First-principles data

In4NAs3 in Amm2
functional: PBEsol
minimum optical phonon frequency ω_min at the Γ point (imaginary modes negative): 34.94 cm-1

Zr-Zn-Ga compound Zr4ZnGa in I422
functional: PBEsol
volume per atom: 19 Å^3/atom

Mg-Zr-Al compound MgZr2Al in P4/mmm
functional: PBEsol
C13: 72.71 GPa
C33: 115.4 GPa
C44: 83.06 GPa
Drude ħω_p (rms average over x, y and z): 4.281 eV
intraband plasma energy for polarisation parallel to the basal plane: 4.681 eV
intraband plasma frequency ωp (E ∥ c): 3.341 eV

AlB2-type HfB2 in P6/mmm, (10-10) biaxial strain, ε = +1.5%
functional: PET-MAD-S 1.6 (machine-learned potential)
volume per atom: 10 Å^3/atom
experiment: unstrained HfB2 (P6/mmm): volume = 9.90 Å³/atom (diffraction)

KNa4Br5 in R-3m
functional: HSE06
volume per atom: 29 Å^3/atom

C15 TiCo2, (110) biaxial strain, ε = +3%
functional: HSE12
volume per atom: 12 Å^3/atom
experiment: unstrained TiCo2 (Fd-3m): volume = 12.55 Å³/atom (diffraction)

Hf-Cu-Al compound Hf2CuAl in Pmmm
functional: LDA
volume per atom: 17 Å^3/atom

Ba2AuO2F in R-3m
functional: r²SCAN
remark: doubtful: two programs disagree under PBEsol
average electron effective mass: 0.74 mₑ